First-principles data

Compound & Symmetry & Method & Volume per atom [Å³/atom] & measured \\
\hline
tetragonal AlMoNbTi & P4mm & r2SCAN meta-GGA & 16.4 & - \\
Al2PSb & R3m & PET-OMat-S (machine-learned potential) & 25.3 & - \\
YSi2 & P6/mmm & HSE06 hybrid DFT & 19.0 & volume = 17.71 Å³/atom (diffraction) \\
tetragonal AuHf$_{2}$Mo & P4/mmm & GGA-PBEsol & 18.3 & - \\